Simulation summary

When CaCl2 (Pbcn) is calculated with r2SCAN+rVV10, the volume is 27.2 Å³/atom. Experiment gives CaCl2 (Pnnm) a volume of 28.09 Å³/atom (diffraction).